First-principles data

Formula  Space group  Case  Functional  Remark  Result  measured
BeO  P42/mnm  +0.75% shear strain between [100] and [001]  PBEsol  -  theoretical electronic band gap 7.1 eV  unstrained BeO (P63mc): band gap = 10.6 eV
NiAs-type ScTe  P6₃/mmc  [0001] axis strained uniaxially by -2.4%  PBEsol  -  lowest zone-centre optic mode frequency (negative when imaginary) 122.4 cm^-1; ρab (phonon-limited, 300 K) 59.84 μΩ-cm; phonon resistivity ρph parallel to c at room temperature 31.36 μΩ-cm; e-ph coupling constant 0.352; mean free path of electrons at room temperature 4.323 nm  -
MgZnO₂  P3m1  [0001] axis strained uniaxially by +4.5%  PBEsol  -  electron effective mass 0.24 m_0  -
LaNi₂Si₂  I4/mmm  -  PBEsol  -  volume per atom 16 Å^3/atom  -
hcp Re  -  (0001) in-plane biaxial strain of -1.2%  revPBE  -  average DOS within approximately ±0.2 eV of the Fermi level 0.741 states/eV per atom  -
TaNbC  P3m1  -  BLYP+SOC  -  average DOS within approximately ±0.2 eV of the Fermi level 0.300 states/eV per atom; mean carrier speed at the Fermi energy 2.983 10⁵ m/s  -
MgZnSe2  R-3m  -1% biaxial strain in the (0001) plane  PBEsol  -  volume per atom 19 Å^3/atom  -
delafossite LaCuO₂  -  -  PBEsol  doubtful  reciprocal of the direction-averaged inverse hole effective mass 1.941 m_0  -
InCu₂Sn  P6̄m2  -  PBE  -  volume per atom 19 Å^3/atom  -
IrCu  P6̄m2  -  PBEsol  -  C13 158.1 GPa; C33 400.0 GPa; C44 62.85 GPa; direction-averaged Drude plasma frequency 6.024 eV; unscreened plasma energy in the basal plane 6.675 eV; c-axis unscreened plasma energy 4.446 eV  -
WSeTe  R3m  -  PET-OMat-S+D3(BJ) (machine-learned potential)  -  volume per atom 22 Å^3/atom  -
alpha-Ge  -  -  PBEsol  without LO-TO splitting  highest-frequency Γ mode without LO–TO splitting 285 cm^-1  highest zone-centre phonon = 300.6 cm⁻¹ (diamond, Raman)
Nb2RuC  P63/mmc  -  PBEsol  -  average DOS within approximately ±0.2 eV of the Fermi level 0.620 states/eV per atom; polycrystalline shear modulus in the Voigt-Reuss-Hill approximation 86.15 GPa; isotropic Young's modulus in the Voigt–Reuss–Hill (VRH) scheme 232.5 GPa; C11 390.6 GPa; C12 202.3 GPa; C13 166.3 GPa  -
RuPtAgAl  F4̄3m  -  rVV10  without LO-TO splitting  highest-frequency Γ mode without LO–TO splitting 232 cm^-1  -
Heusler ScCu₂In  -  -  PBEsol  -  volume per atom 16 Å^3/atom  volume = 16.09 Å³/atom (diffraction)
fluorite-type BaF₂  -  -  HSE06  -  theoretical electronic band gap 8.8 eV  band gap = 10.59 eV (fluorite, low temperature)